* tetragonal Al$_{3}$NiRu (I4mm, #107), point defect $\mathrm{Al_{Ni}}^{×}$, 25-atom host supercell: PBE D(E) averaged from about 0.4 eV below to about 0.4 eV above E$_{F}$ 0.220 states/eV per atom
* triclinic Na$_{3}$K$_{3}$B$_{2}$S$_{6}$ (P-1, #2), point defect $\mathrm{Va_{Na}}^{×}$ (8-fold site), supercell size: 28 atoms, reference: pure elements: PBEsol E$_{form}$ 3.01 eV
* Co3Ni2Si10 (C2/m), (100) surface, 11.0 Å film: r2SCAN work function φ 4.99 eV
* NaAlAsI (Fmmm), (110) surface, 11.7 Å film: PET-OMAD-S (machine-learned potential) γ$_{surf}$ 0.32 J m-2
* NaLuO2 (I41/amd), (001) surface, 7.5 Å film: PBE0@PBE valence band maximum below the vacuum level 6.16 eV
* cubic Nb$_{3}$Ta (Fm-3m, #225), (1 1 0)-oriented surface, film thickness 9.3 Å: WC (remark: doubtful: it includes the strain energy of another functional's geometry) γ$_{surf}$ 2.35 J m-2
* CdMgSSe (R3m), neutral H interstitial, 28-atom cell, from the pure elements: PET-OMAD-S (machine-learned potential) E$_{form}$ 1.16 eV
* tetragonal Mo$_{2}$W (I4/mmm, #139), (0 0 1)-oriented surface, film thickness 4.7 Å: LDA (remark: doubtful: it includes the strain energy of another functional's geometry) γ$_{surf}$ 3.92 J m-2
* tetragonal TiCs$_{2}$BrICl$_{4}$ (I4mm, #107), (1 0 0)-oriented surface, film thickness 14.8 Å: PET-OMat-S (machine-learned potential) γ$_{surf}$ 0.06 J m-2
* TaNbO5 (Pmc21), Ru substituting for Ta, 1 in 4: BLYP net spin magnetization integrated over the cell 1 Bohr magnetons, maximum atom-resolved spin moment 0.557 Bohr magnetons
* Na4Ag4SeSTe2 (I4mm): r2SCAN reciprocal of the direction-averaged inverse hole effective mass 0.286 m₀
* trigonal MnLi$_{2}$O$_{2}$ (P-3m1, #164): PBE magnetic moment 1.00 μ_B/atom
* monoclinic VMo$_{2}$WS$_{8}$ (Cm, #8): PBE+D3(BJ) unit cell dimension a 24.39 Å, b-axis length 3.150 Å, lattice constant c 5.461 Å, D$_{calc}$ 5.550 g/cm³, mean distance to the closest neighbouring atom 2.376 Å, interaxial angle β in the conventional cell 102.9 °
* trigonal GeBi$_{4}$Te$_{7}$ (P-3m1, #164), point defect $\mathrm{Va_{Te}}^{×}$ (site 4 of 4), 36-atom host supercell: r2SCAN+rVV10 average outward displacement of the defect's nearest neighbors -0.134 Å, largest displacement magnitude among host-lattice atoms 0.610 Å
* orthorhombic Ni$_{2}$CoFe (Pmmm, #47): PBEsol mean atomic volume 10.6 Å^3/atom
* trigonal TiSiC$_{2}$ (P3m1, #156), point defect $\mathrm{Nb_{Ti}}$ (site 2 of 3), substituted fraction x = 1/9: PBE substitution energy E$_{sub}$ 0.95 eV
* BaPbTiSnO6 (Pm): LAK enthalpy of formation -2.59 eV/atom
* B20 manganese monosilicide, (0 0 1)-oriented surface, film thickness 8.9 Å: LDA D(E) averaged from about 0.2 eV below to about 0.2 eV above E$_{F}$ 0.740 states/eV per atom, spin polarization near the Fermi level -24.27 %, maximum atom-resolved spin moment 2.506 Bohr magnetons
* tetragonal NbTaHfC$_{3}$ (I4mm, #107), point defect $\mathrm{B_{C}}$ (next to 4 Hf, 1 Nb and 1 Ta), B doping level: 16.7%: revPBE D(E) averaged from about 0.4 eV below to about 0.4 eV above E$_{F}$ 0.319 states/eV per atom
* MgSc (R-3m): LDA D(E) averaged from about 0.4 eV below to about 0.4 eV above E$_{F}$ 1.118 states/eV per atom
* IrPtNiAl3 (P4mm), neutral Al vacancy (next to 6 Al, 4 Ir and 4 Ni), 24-atom cell: PBEsol average outward displacement of the defect's nearest neighbors -0.019 Å, largest displacement magnitude among host-lattice atoms 0.103 Å
* monoclinic Ge$_{5}$STe$_{4}$ (Cm, #8), (0 1 0)-oriented surface, film thickness 6.1 Å: PBEsol (remark: doubtful: it includes the strain energy of another functional's geometry) γ$_{surf}$ 0.49 J m-2
* tetragonal BiTaO$_{4}$ (bismuth tantalate) (I4$_{1}$/amd, #141), (1 1 0)-oriented surface, film thickness 5.3 Å: PBEsol computed minimum direct band gap 3.134 eV; vs lab value: bulk BiTaO4 (P-1): band gap = 2.77 eV (powder, UV-visible diffuse reflectance)
* HfTiN2 (P4/mmm), (110) surface, 6.6 Å film: PBE γ$_{surf}$ 1.33 J m-2
* InGaAlP3 (Cm): revPBE computed minimum direct band gap 1.581 eV
* orthorhombic Li$_{2}$CuO$_{2}$ (lithium cuprate) (Immm, #71), (0 1 0)-oriented surface, film thickness 3.6 Å: LDA mean distance to the closest neighbouring atom 1.843 Å, separation of the film's two opposite outermost atomic planes 1.810 Å, minimum distance between any two atoms 1.823 Å
* rock salt silver(I) chloride (Fm-3m, #225), (0 0 1)-oriented surface, film thickness 14.0 Å: LDA valence band maximum below the vacuum level 5.88 eV; vs lab value: AgCl (Fm-3m): ionisation energy = 6 eV (photoemission threshold)
* tetragonal Al$_{6}$TaTi (P4/mmm, #123), point defect $\mathrm{Pb_{Al}}$ (next to 8 Al and 4 Ta), substituted fraction x = 1/24: SevenNet-0 (machine-learned potential) substitution energy E$_{sub}$ 2.11 eV
* monoclinic Al$_{2}$GaScN$_{4}$ (Pm, #6): r2SCAN unit cell dimension a 5.151 Å, b-axis length 3.220 Å, lattice constant c 5.597 Å
* TiNb2Al9 (C2/m), neutral Al vacancy (site 2 of 5), 36-atom cell, from the pure elements: PBEsol E$_{form}$ 2.90 eV
* tetragonal InNi$_{6}$As (P4/mmm, #123), point defect $\mathrm{Al_{In}}$, substituted fraction x = 1/4: PBEsol substitution energy E$_{sub}$ -1.39 eV
* hexagonal Au$_{5}$Rb (P6/mmm, #191): AM05 (remark: doubtful) D(E) averaged from about 0.4 eV below to about 0.4 eV above E$_{F}$ 0.230 states/eV per atom